DFT (PBEsol) run on BiSb3V4O16 [#3] finished: volume = 13 Å³/atom
HSE06 hybrid DFT run on Sr2Bi2O2S3 [#12] finished: volume = 23 Å³/atom
vdW-DF2 run on Ti10TaNb [C2/m] finished: volume = 18 Å³/atom
PET-OMat-S (machine-learned potential) run on Mg6STe4Se [#5] finished: volume = 24 Å³/atom
MACE-MPA-0 (machine-learned potential) run on ordered Cs0.5Rb0.5ScS2 [#6] finished: volume = 26 Å³/atom
HSE06 hybrid DFT run on Fr2HgF2Cl2 [#139] finished: volume = 30 Å³/atom
MACE-MPA-0 (machine-learned potential) run on Au3In [#69] finished: volume = 19 Å³/atom [lab value: Au3In (Pmmn): volume 17.98 Å³/atom (diffraction)]
BEEF-vdW run on HfZrTi2S8 [P2/m] finished: volume = 23 Å³/atom
DFT (PBEsol) run on antifluorite lithium sulphide finished: volume = 15 Å³/atom [lab value: volume 15.62 Å³/atom (diffraction)]
DFT (PBEsol) run on Zr6NbBi [#38] finished: volume = 22 Å³/atom
HSE06 hybrid DFT run on cobalt monocarbide [#225] finished: volume = 8 Å³/atom
HSE06 hybrid DFT run on Mg6STe3Se2 [C2/m] finished: volume = 23 Å³/atom